First-principles data

PBE gives orthorhombic Ba$_{3}$Ti$_{2}$SnO$_{9}$ (Pmm2) (ε_[100] = +1.6%, uniaxial) a cell volume per atom of 14 A^3/atom.
PBEsol predicts that trigonal Hf$_{2}$ZrO$_{6}$ (P$\bar{3}$m1) has a cell volume per atom of 11 A^3/atom.
LDA predicts that orthorhombic SnFeGe (Ima2) (↑↓↑↓ spin stacking of (001) planes) has a cell volume per atom of 16 A^3/atom.
rev-vdW-DF2 predicts that monoclinic WMo$_{3}$Se$_{2}$Te$_{6}$ (Cm) has a cell volume per atom of 24 A^3/atom.
bond-order (force field) gives monoclinic Cd$_{3}$SeTe$_{2}$ (Cm) a cell volume per atom of 32 A^3/atom.
PBEsol predicts that Al2Hf2O7 (C2/m) has a cell volume per atom of 12 A^3/atom.
MACE-MPA-0 (machine-learned potential) predicts that δ-TiCu has a cell volume per atom of 14 A^3/atom. Experiment gives TiCu (P4/mmm) a volume of 14.08 Å³/atom (diffraction).
r2SCAN gives Ge a cell volume per atom of 23 A^3/atom. Measurements on it find a volume of 22.63 Å³/atom (298 K, diffraction).
PBEsol predicts that hexagonal LaRe$_{3}$Si$_{2}$ (P6/mmm) ((0001) in-plane biaxial strain of +2%) has a cell volume per atom of 17 A^3/atom.
r2SCAN predicts that tetragonal TaSiAs (P4/nmm) has a cell volume per atom of 16 A^3/atom. Experimentally, TaSiAs (P4/nmm) has a volume of 16.03 Å³/atom (diffraction).
rigid-ion Morse (force field) predicts that MgTiO3 (R-3c) (at 12 GPa) has a cell volume per atom of 10 A^3/atom. In the lab, MgTiO3 (R-3) at ambient pressure shows a volume of 10.25 Å³/atom (diffraction).
PBE+U predicts that monoclinic CrS$_{2}$O$_{6}$ (P2$_{1}$/c) has a cell volume per atom of 15 A^3/atom.
PET-OMAD-S (machine-learned potential) gives hexagonal GaSe (P6$_{3}$/mmc) ((11$\bar{2}$0) in-plane biaxial strain of +1%) a cell volume per atom of 21 A^3/atom. Experiment gives unstrained GaSe (P-6m2) a volume of 24.14 Å³/atom (diffraction).
PET-OMat-S (machine-learned potential) predicts that orthorhombic ZrVTi$_{2}$Si$_{4}$ (Pmmm) has a cell volume per atom of 15 A^3/atom.
r2SCAN predicts that Sb2O5 (P21/c) (-0.8% biaxial strain in the (100) plane) has a cell volume per atom of 11 A^3/atom. As measured, unstrained Sb2O5 (C2/c) has a volume of 11.37 Å³/atom (diffraction).
MACE-MPA-0 (machine-learned potential) predicts that orthorhombic TiW$_{2}$ (Cmmm) ((001) in-plane biaxial strain of +1.5%) has a cell volume per atom of 16 A^3/atom.
PET-OMAD-S (machine-learned potential) predicts that rhombohedral HfTa$_{4}$C$_{5}$ (R$\bar{3}$m) ((0001) in-plane biaxial strain of +0.5%) has a cell volume per atom of 11 A^3/atom.
LDA gives MgSiO3 (C2/m) (+1.5% biaxial strain in the (100) plane) a cell volume per atom of 10 A^3/atom. As measured, unstrained MgSiO3 (Pbca) has a volume of 10.39 Å³/atom (diffraction).
SevenNet-0 (machine-learned potential) predicts that Ta5CN4 (R-3m) (at 3 GPa) has a cell volume per atom of 11 A^3/atom.
PBE+U predicts that monoclinic SrMnV$_{2}$O$_{7}$ (P2$_{1}$) has a cell volume per atom of 15 A^3/atom.
LDA gives tetragonal ZrS$_{2}$ (I4$_{1}$/amd) a cell volume per atom of 22 A^3/atom.
PBE predicts that monoclinic HfMoO$_{5}$ (Pm) ((001) in-plane biaxial strain of +1.5%) has a cell volume per atom of 14 A^3/atom.
PBE predicts that tetragonal CuO (P4$_{2}$/mmc) (ε_[001] = -1.2%, uniaxial) has a cell volume per atom of 11 A^3/atom. In the lab, unstrained CuO (C2/c) shows a volume of 10.13 Å³/atom (diffraction).
PBEsol predicts that orthorhombic TiVO$_{4}$ (Cmmm) ((100) in-plane biaxial strain of -1.6%) has a cell volume per atom of 10 A^3/atom.